Benchmark for YCu4In (F-43m)

Debye temperature: calculated: r²SCAN 349.1 K; GGA-PBEsol 350.9 K; PET-OMAD-S (machine-learned potential) 329.6 K | measured: 330 K (calorimetric, relaxation calorimetry)